{"compound": "Y4As3Te", "space_group": "No. 194", "method": "r2SCAN+SOC", "DOS within ~0.4 eV of EF [states/eV per atom]": 0.249}
{"compound": "iron monoaluminide (FeAl)", "space_group": "No. 221", "method": "WC", "DOS within ~0.4 eV of EF [states/eV per atom]": 1.162, "spin polarization near EF [%]": -57.88, "largest local spin magnetic moment μ_spin [Bohr magnetons]": 0.682, "lab value": "ordered moment 0 μB (for Fe)"}
{"compound": "TiNb3C2P2", "space_group": "No. 156", "method": "rev-vdW-DF2", "DOS within ~0.4 eV of EF [states/eV per atom]": 0.285}
{"compound": "Ti2WTa2C5", "space_group": "R3m", "system": "neutral C vacancy (next to 3 Ta and 3 W), 40-atom cell", "method": "r2SCAN+SOC", "DOS within ~0.4 eV of EF [states/eV per atom]": 0.317}
{"compound": "TaMnIrRh", "space_group": "No. 119", "method": "r²SCAN", "remark": "doubtful: it relaxed to a cell whose proportions differ from the given one's by over 8%", "DOS within ~0.4 eV of EF [states/eV per atom]": 0.476, "largest local spin magnetic moment μ_spin [Bohr magnetons]": 4.045}
{"compound": "Si6C5Ge", "space_group": "Pm", "system": "neutral Si vacancy (site 1 of 6), 24-atom cell", "method": "GGA-PBEsol", "remark": "doubtful: the average over energy may be far from the value at the Fermi level itself, and can even change the other way", "DOS within ~0.4 eV of EF [states/eV per atom]": 0.081}
{"compound": "Hf2V3Co", "space_group": "R-3m", "system": "neutral B interstitial, 24-atom cell", "method": "LDA", "DOS within ~0.4 eV of EF [states/eV per atom]": 1.057}
{"compound": "HfPt3Se6Te2", "space_group": "No. 156", "system": "P atom occupying a Se lattice site (site 2 of 6), 1 in 18", "method": "r2SCAN+D3(BJ)", "DOS within ~0.4 eV of EF [states/eV per atom]": 0.273}
{"compound": "Y2RhSi2", "space_group": "No. 12", "method": "GGA-PBEsol", "DOS within ~0.4 eV of EF [states/eV per atom]": 0.637}
{"compound": "Ir2ZnAl", "space_group": "No. 123", "system": "Cu atom occupying an Ir lattice site, 1 in 16", "method": "GGA-PBEsol", "DOS within ~0.4 eV of EF [states/eV per atom]": 0.275}
{"compound": "ordered W0.5Mo0.5Al5", "space_group": "No. 149", "system": "Zn atom occupying an Al lattice site (site 1 of 5), 1 in 30", "method": "GAM", "DOS within ~0.4 eV of EF [states/eV per atom]": 0.201}
{"compound": "V2MoMn", "space_group": "No. 51", "method": "PBEsol+SOC", "DOS within ~0.4 eV of EF [states/eV per atom]": 0.643}